DFT results

| crystal | symmetry | case | functional | remark | result | measured |
|---|---|---|---|---|---|---|
| Mn2LuO6 | No. 162 | - | optB88-vdW | - | enthalpy of formation -2.4 eV atom⁻¹ | - |
| Mg4NbPN6 | Cm | - | DFT-r2SCAN | - | minimum optical phonon frequency ω_min at the Γ point (imaginary modes negative) 183.8 1/cm; one-third of the trace of the high-frequency dielectric tensor 4.710; polarization-averaged long-wavelength refractive index 2.170 | - |
| AuHgBa2As2 | No. 187 | - | DFT-PBEsol | - | elastic stiffness constant C33 56.12 GPa; elastic stiffness constant C44 24.13 GPa; ν_H 0.334; speed of sound (longitudinal, polycrystalline) 3.005 km s⁻¹; polycrystalline transverse sound velocity 1.500 km s⁻¹; Debye temperature from elastic constants 165.4 K | - |
| ZrBi2BaO6 | No. 148 | - | MACE-MPA-0 (machine-learned potential) | - | minimum optical phonon frequency ω_min at the Γ point (imaginary modes negative) 49.39 1/cm | - |
| In2GaAsBi2 | No. 44 | cell parameters taken from In2GaAsSb2 | DFT-r2SCAN | - | average nearest-neighbor distance 2.603 angstrom; average distance from the Bi site to its 4 nearest neighbors 2.801 angstrom | - |
| BiY2O2 | No. 139 | under biaxial strain of -1.2% in the (100) plane | SevenNet-l3i5 (machine-learned potential) | - | volume per atom 20 Å³/atom | - |
| magnesium dioxide | No. 205 | -3% uniaxial deformation along [001] | MN15-L | - | computed bandgap energy 5.6 eV | MgO2 (Pa-3): optical gap = 4.41 eV (nanostructure, UV-Vis absorption) |
| SnSi7 | No. 121 | under biaxial strain of -3% in the (001) plane | DFT-r2SCAN | - | computed bandgap energy 0.3 eV | - |
| NbTa3N4O4 | No. 1 | - | DFT-PBEsol | - | one-third of the trace of the high-frequency dielectric tensor 9.325; polarization-averaged long-wavelength refractive index 3.054 | - |
| Sn4V4Zr3Hf | No. 38 | - | SevenNet-0 (machine-learned potential) | doubtful: it relaxed to a cell whose proportions differ from the given one's by over 8% | enthalpy of formation -0.3 eV atom⁻¹ | - |
| Cs3PS3 | No. 160 | uniaxially strained by +1.5% along [1-100], zero transverse strain | DFT-HSE06 | - | computed E_g^dir 3.457 eV; E_strain 0.263 meV atom⁻¹; uniaxial normal stress (compression negative) 0.240 GPa | - |
| Al2PtRu | No. 123 | - | DFT-HSE06 | - | volume per atom 13 Å³/atom | - |
| AuZn2AlTe4 | I-42m | - | DFT-PBEsol | - | enthalpy of formation -0.3 eV atom⁻¹ | - |
| Ge4SnSSe4 | No. 160 | - | MACE-MPA-0 (machine-learned potential) | - | volume per atom 24 Å³/atom | - |
| CoRhTa | No. 194 | under biaxial strain of +3% in the (0001) plane | DFT-HSE06 | without LO-TO splitting | highest-frequency Γ mode without LO–TO splitting 275 1/cm | - |
| BiSb3Se6 | Pm | - | rVV10 | - | enthalpy of formation -0.3 eV atom⁻¹ | - |
| TiZrHfS6 | No. 8 | -2.4% uniaxial deformation along [010] | r2SCAN+D3(BJ) | - | E_strain 5.814 meV atom⁻¹; uniaxial normal stress (compression negative) -3.686 GPa | - |
| Au3Ge | No. 221 | - | vdW-DF3-opt2 | doubtful | average band velocity magnitude at E_F 9.316 10⁵ m/s | - |
| GaAl3GeSb2Te | No. 8 | - | DFT-r2SCAN | - | enthalpy of formation -0.3 eV atom⁻¹ | - |
| B4PAsSb2 | Amm2 | - | vdW-DF3-opt2 | without LO-TO splitting | highest-frequency Γ mode without LO–TO splitting 681 1/cm | - |
| Cs2TaOF5 | I4mm | - | DFT-PBEsol | - | enthalpy of formation -3.1 eV atom⁻¹ | - |
| NaHf2N3 | P-3m1 | - | DFT-HSE06 | - | computed bandgap energy 3.0 eV | - |
| TiLi2K2Se4 | No. 21 | - | r2SCAN+D3(BJ)+SOC | - | harmonic average of the effective mass of holes over crystal directions 0.837 m_e | - |
| Ba2AgAs | Fm-3m | - | DFT (LDA) | - | computed E_g^dir 0.444 eV | - |